crystal & symmetry & system & measured & method & result \\
\hline
ordered Ta₀.₂₅Nb₀.₇₅Si₀.₇₅Ge₀.₂₅ & #6 & +1.2% axial strain in the [001] direction & - & r²SCAN & longest center-to-vertex distance in the Ta coordination polyhedron 2.795 Å; strain averaged over the two transverse directions -0.515 % \\
anti-CdCl2-type dicesium oxide & - & - & smallest direct gap = 2.2 eV (powder, 4.2 K, optical absorption) & HSE & calculated smallest valence-to-conduction band gap at the same k-point 2.525 eV \\
NbMoN₂ & #187 & - & - & GGA-PBE & wavenumber of the lowest-lying optical phonon at the Brillouin zone centre (negative if imaginary) 177.8 cm-1 \\
Zr₃Sc & #221 & - & - & revPBE & formation energy per atom 0.03 eV per atom \\